First-principles data

[Stillinger-Weber (force field)] Cd4HgS5 (space group Imm2), +1% biaxial strain in the (001) plane: E_strain = 1.713 meV atom⁻¹, ⟨σ∥⟩ (tension positive) = 1.094 GPa
[DFT (PBEsol)] Mg2CdZnO4 (space group P4/mmm), +2% biaxial strain in the (110) plane: a-axis lattice constant = 4.416 Å, c-axis lattice parameter = 4.490 Å, ρ_calc = 5.511 g/cm^3, average nearest-neighbour interatomic distance = 2.208 Å, shortest Mg–neighbor distance in the first coordination shell = 2.208 Å, longest Mg–X distance (X = first-shell neighbor) = 2.245 Å
[r²SCAN+D3(BJ)] BaPI (space group Cc, monoclinic), +2.4% equibiaxial strain in (100): theoretical band-gap energy = 0.38 eV
[r2SCAN meta-GGA] TaS2, two-dimensional crystal: wavenumber of the lowest-lying optical phonon at the Brillouin zone centre (negative if imaginary) = 223.6 cm⁻¹
[PBEsol0] ZrTiSe4 (space group Pmmn): theoretical band-gap energy = 1.45 eV
[MACE-MPA-0+D3(BJ) (machine-learned potential)] InGaSSe (space group R3m, rhombohedral), +1.6% equibiaxial strain in (0001): atomic volume = 26.8 Å^3/atom
[r²SCAN+D3(BJ)] antiperovskite Ca3SnO (space group Pm-3m, cubic): atomic volume = 22.1 Å^3/atom; vs measured: volume 22.59 Å³/atom (diffraction)
[SevenNet-l3i5 (machine-learned potential)] Pb2SSe (space group P4/mmm): energy relative to the C2/m phase = 5.46 meV atom⁻¹
[r2SCAN meta-GGA] IrCuAl (space group C2/m, monoclinic), P = 2 GPa: a-axis lattice constant = 8.678 Å, b lattice parameter = 4.201 Å, c-axis lattice parameter = 5.005 Å, ρ_calc = 11.97 g/cm^3, average nearest-neighbour interatomic distance = 2.496 Å, shortest Ir–neighbor distance in the first coordination shell = 2.499 Å
[DFT (PBEsol)] NbMo2Se4 (space group C2/m, monoclinic), ε_[001] = +3%, uniaxial: a-axis lattice constant = 13.62 Å, b lattice parameter = 3.235 Å, c-axis lattice parameter = 6.461 Å, ρ_calc = 7.718 g/cm^3, average nearest-neighbour interatomic distance = 2.538 Å, shortest Se–neighbor distance in the first coordination shell = 2.490 Å
[DFT (PBEsol)] ZrWO5 (space group I4mm), at 4.5 GPa: volume change = -3.395 %
[SevenNet-0 (machine-learned potential)] Pb2SnSe3 (space group P-3m1): atomic volume = 29.3 Å^3/atom